First-principles data

Crystal; Symmetry; measured; Functional; Average volume per atom [A^3/atom]
orthorhombic Rh8SbTe2; Immm; -; r²SCAN; 16.1
orthorhombic barium niobium molybdenum nitride Ba2NbMoN5; Cmc21; -; r²SCAN; 16.8
hexagonal Ba3Sr4(BO3)3F5; P63mc; volume = 14.86 Å³/atom (293 K, diffraction); r²SCAN; 14.7
FeAu8; I4/mmm; -; r²SCAN; 17.1
Ba2MgAg3Ga4; P-4m2; -; r²SCAN; 24.0
triclinic ZrS2IBr; P-1; -; r²SCAN+rVV10; 28.5
trigonal gallium chromium oxide Ga2Cr4O9; P-3c1; -; r²SCAN+U; 9.7
rhombohedral intermetallic La2RhAl3; R-3m; -; r²SCAN; 20.9
triclinic intermetallic La8Fe2Co; P-1; -; r²SCAN; 30.8
Ca3CuGe3; C2/m; -; r²SCAN; 22.2
trigonal intermetallic La3Pd6Zn2Al; P-3m1; -; r²SCAN; 20.7
Ba4SrU3O12; C2; -; r²SCAN+U; 17.4
hexagonal hafnium chromium phosphide HfCr6P4; P-6m2; -; r²SCAN; 13.3
AgMgCr2O8; C2/m; -; r²SCAN; 13.0
orthorhombic intermetallic CaAgZn; Imm2; -; r²SCAN; 21.9
orthorhombic AsHS2; Pna21; -; r²SCAN+rVV10; 19.6
monoclinic copper gold telluride CuAuTe; C2/m; -; r²SCAN+rVV10; 21.4
tetragonal Cs2HgGeTe4; I-42m; -; r²SCAN+rVV10; 37.8
KPmIn2I6; R3; -; r²SCAN+rVV10; 45.4
trigonal intermetallic Hf3TaV8; P3m1; -; r²SCAN; 16.0
orthorhombic intermetallic LaCu2In4; Pnma; -; r²SCAN; 21.6
tetragonal intermetallic Sc2Cu2Bi; P4/mbm; -; r²SCAN; 18.9
triclinic V4OF11; P1; -; r²SCAN+U; 12.5
Ba2VSe5; Cm; -; r²SCAN+rVV10; 29.8